First-principles data

| Compound | Symmetry | Case | Theory | Remark | Result | lab value |
|---|---|---|---|---|---|---|
| Ge2SbGaTe5 | P3m1 | -1.2% uniaxial strain along [0001] | AM05 | - | density of states N(E) averaged over approximately EF ± 0.2 eV 0.256 states/eV per atom | - |
| orthorhombic Mn₂ZnS₃ | Immm, No. 71 | - | LDA | not the ground state | density of states N(E) averaged over approximately EF ± 0.2 eV 0.596 states/eV per atom; spin polarisation near the Fermi level -26.39 %; largest on-site spin moment 3.630 μ_B | - |
| L10 AuPd | - | - | MS2 | doubtful | density of states N(E) averaged over approximately EF ± 0.2 eV 0.682 states/eV per atom; ⟨vF⟩ 5.119 10⁵ m/s | - |
| fluorite-type ScH2 | Fm-3m | - | WC | - | density of states N(E) averaged over approximately EF ± 0.2 eV 0.235 states/eV per atom; ⟨vF⟩ 5.604 10⁵ m/s | - |
| rhombohedral Yb₂RbTlS₂Se₂ | R3m, No. 160 | -3.6% (0001) biaxial strain, out-of-plane dimension fixed | PBEsol | doubtful | density of states N(E) averaged over approximately EF ± 0.2 eV 1.492 states/eV per atom | - |
| ZrSnTe₄ | - | 2D sheet | PBE | - | density of states N(E) averaged over approximately EF ± 0.2 eV 0.344 states/eV per atom | - |
| monoclinic TiNb₄CN₄ | C2/m, No. 12 | +3% strain applied along the [100] axis | LDA | - | density of states N(E) averaged over approximately EF ± 0.2 eV 0.426 states/eV per atom; strain energy Es 9.878 meV per atom; σ_uniaxial (tensile > 0) 10.07 GPa | - |
| tetragonal W₂CuAl₅ | P4/mmm, No. 123 | - | r²SCAN | - | density of states N(E) averaged over approximately EF ± 0.2 eV 0.092 states/eV per atom | - |
| tetragonal CuH₂ | P4₂/mnm, No. 136 | - | PBEsol | - | density of states N(E) averaged over approximately EF ± 0.2 eV 0.144 states/eV per atom | - |
| trigonal CrMoN₂ | P3̄m1, No. 164 | +3% (0001) biaxial strain, out-of-plane dimension fixed | r2SCAN+SOC | doubtful | density of states N(E) averaged over approximately EF ± 0.2 eV 0.722 states/eV per atom; ⟨vF⟩ 4.064 10⁵ m/s | - |
| tetragonal TiNbO₄ | I4̄m2, No. 119 | - | PW91 | - | density of states N(E) averaged over approximately EF ± 0.2 eV 0.588 states/eV per atom; spin polarisation near the Fermi level 71.79 %; largest on-site spin moment 0.406 μ_B | - |
| tetragonal Ni₃Fe | I4/mmm, No. 139 | - | PBE | - | density of states N(E) averaged over approximately EF ± 0.2 eV 1.012 states/eV per atom; ⟨vF⟩ 2.378 10⁵ m/s; spin polarisation near the Fermi level -68.39 %; largest on-site spin moment 2.837 μ_B; ΔE relative to Pmmn -1.53 meV per atom | Ni3Fe (Pm-3m): ordered moment = 2.75 μB (for Fe, neutron diffraction) |
| monoclinic MgCdCo₂O₄ | Pm, No. 6 | - | r²SCAN | not the ground state | density of states N(E) averaged over approximately EF ± 0.2 eV 0.106 states/eV per atom; spin polarisation near the Fermi level -91.98 %; largest on-site spin moment 2.626 μ_B | - |
| Ba3Al2Si2 | Immm | - | MS2 | - | density of states N(E) averaged over approximately EF ± 0.2 eV 0.427 states/eV per atom | - |
| hexagonal Mn₂Sb | P6̄2m, No. 189 | - | LAK | - | density of states N(E) averaged over approximately EF ± 0.2 eV 0.431 states/eV per atom; spin polarisation near the Fermi level -3.91 %; largest on-site spin moment 3.697 μ_B | Mn2Sb (Cu2Sb type, P4/nmm): ordered moment = 2.13 μB (for Mn, site M(I)) |
| Ru2Si | P63/mmc | - | PBEsol | - | density of states N(E) averaged over approximately EF ± 0.2 eV 1.314 states/eV per atom | - |
| tetragonal BaMoO₂S | P4/mmm, No. 123 | - | PBEsol | - | density of states N(E) averaged over approximately EF ± 0.2 eV 0.449 states/eV per atom | - |
| tetragonal RuCuAl₄ | P4/mmm, No. 123 | +2% (001) biaxial strain | WC | - | density of states N(E) averaged over approximately EF ± 0.2 eV 0.354 states/eV per atom | - |
| monoclinic NbMoCN | C2, No. 5 | -3% (001) biaxial strain | rSCAN | - | density of states N(E) averaged over approximately EF ± 0.2 eV 0.152 states/eV per atom; strain energy Es 46.31 meV per atom; mean in-plane stress (negative in compression) -24.15 GPa | - |
| Cu2AsF | P-4m2 | - | PW91 | - | density of states N(E) averaged over approximately EF ± 0.2 eV 0.237 states/eV per atom; ⟨vF⟩ 6.941 10⁵ m/s | - |
| trigonal Al₂Cu | P3̄m1, No. 164 | -1.2% (0001) biaxial strain | PBE | - | density of states N(E) averaged over approximately EF ± 0.2 eV 0.225 states/eV per atom; ⟨vF⟩ 10.82 10⁵ m/s; mean in-plane stress (negative in compression) -2.378 GPa | - |
| hexagonal ZnMg₃ | P6₃/mmc, No. 194 | fixed ZnPb₃ cell | LDA | - | density of states N(E) averaged over approximately EF ± 0.2 eV 0.467 states/eV per atom | - |
| BC8 Ge | - | at p = 4 GPa | PBEsol | - | density of states N(E) averaged over approximately EF ± 0.2 eV 0.192 states/eV per atom | - |
| TiSe2 | P42/nmc | - | PBEsol | doubtful | density of states N(E) averaged over approximately EF ± 0.2 eV 0.276 states/eV per atom | - |
| MgCu2-type DyAl₂ | - | - | RPBE | - | density of states N(E) averaged over approximately EF ± 0.2 eV 2.111 states/eV per atom; spin polarisation near the Fermi level -76.31 %; largest on-site spin moment 5.046 μ_B | ordered moment = 9.1 μB (C15, for Dy, neutron diffraction) |
| α-Fe | - | - | PBE | - | density of states N(E) averaged over approximately EF ± 0.2 eV 0.954 states/eV per atom; ⟨vF⟩ 3.907 10⁵ m/s; spin polarisation near the Fermi level 45.28 %; Hill-averaged shear modulus GH 81.27 GPa; aggregate Young's modulus Y (VRH) 213.3 GPa; C11 271.1 GPa | shear modulus = 81.4 GPa (α), Young's modulus = 211 GPa (electrolytic iron), C11 = 237 GPa (bcc, 250 K) |
| rhombohedral MoIr | R3̄m, No. 166 | - | r²SCAN | - | density of states N(E) averaged over approximately EF ± 0.2 eV 0.769 states/eV per atom; ⟨vF⟩ 6.563 10⁵ m/s | - |
| cubic Nb₆BiSb | Pm3̄, No. 200 | -1% (001) biaxial strain | PBE | doubtful | density of states N(E) averaged over approximately EF ± 0.2 eV 0.443 states/eV per atom | - |
| cubic Co | Fm3̄m, No. 225 | - | PBE | - | density of states N(E) averaged over approximately EF ± 0.2 eV 1.147 states/eV per atom; ⟨vF⟩ 3.822 10⁵ m/s; spin polarisation near the Fermi level -73.71 %; Hill-averaged shear modulus GH 99.94 GPa; aggregate Young's modulus Y (VRH) 260.9 GPa; C11 300.7 GPa | Young's modulus = 199.7 GPa (β (fcc), 298 K), C11 = 225 GPa (298 K); Co (P63/mmc): shear modulus = 78.5 GPa (298 K) |
| rhombohedral Zr₂V₃N₅ | R3̄m, No. 166 | - | LDA | - | density of states N(E) averaged over approximately EF ± 0.2 eV 0.713 states/eV per atom | - |
| trigonal TiPtS₂Se₂ | P3̄m1, No. 164 | +2% (0001) biaxial strain | r2SCAN+rVV10 | doubtful | density of states N(E) averaged over approximately EF ± 0.2 eV 0.271 states/eV per atom | - |
| cubic CaMoO₃ | Pm3̄m, No. 221 | at p = 20 GPa | LAK | - | density of states N(E) averaged over approximately EF ± 0.2 eV 0.329 states/eV per atom | - |